DFT results

We ran DFT (r2SCAN) on Sr2Ag2NiO2Se2 in I4/mmm and found that its net spin moment is 0.19 μB/atom.

When NaKRbAs in P6₃mc, #186 is calculated with DFT (LDA), the isotropic shear modulus μ (Hill approximation) is 11.42 GPa, the isotropic Young's modulus in the Voigt–Reuss–Hill (VRH) scheme is 28.69 GPa, the elastic stiffness c11 is 38.41 GPa, the elastic stiffness c12 is 12.56 GPa and the elastic stiffness c13 is 11.08 GPa.

When LaScIn2O6 in R-3 is calculated with DFT (r2SCAN), the calculated smallest direct gap is 3.489 eV.

We ran PET-MAD-S 1.6 (machine-learned potential) on ThHfBr₈ in I-4m2, #119 (same cell size and shape as HfThCl₈) (remark: without LO-TO splitting) and found that its maximum zone-center phonon frequency (no LO-TO splitting) is 285 1/cm.

When Y2Rh3Al in R-3m is calculated with DFT (r2SCAN), the ρλ along the c-axis is 11.00 10⁻¹⁶ Ω m².

We ran DFT (r2SCAN) on ZnHfMg in P4/nmm, #129 and found that its cell volume per atom is 19.1 Å³ per atom.

We ran DFT (PBEsol) on Ag2InO4 in I41/a and found that its density of states within about 0.4 eV of the Fermi energy is 0.468 states/eV per atom.

We ran SOGGA11 on SnGe₆C in Pm, #6 and found that its enthalpy of formation is 0.28 eV per atom.

When NO₂ in Im-3, #204 (P = 4 GPa) is calculated with rVV10 (remark: without LO-TO splitting), the maximum zone-center phonon frequency (no LO-TO splitting) is 1707 1/cm. In experiments on NO2 (Im-3) at ambient pressure, the highest zone-centre phonon is 1724 cm⁻¹ (Raman).

We ran hybrid DFT (HSE06) on In₄S₅Te in C2/m, #12 and found that its calculated smallest direct gap is 0.217 eV.

We ran WC on LaMnCoP2 in I-4m2 and found that its density of states within about 0.2 eV of the Fermi energy is 0.698 states/eV per atom.

We ran WC on VW3 in Fm-3m and found that its enthalpy of formation is -0.09 eV per atom.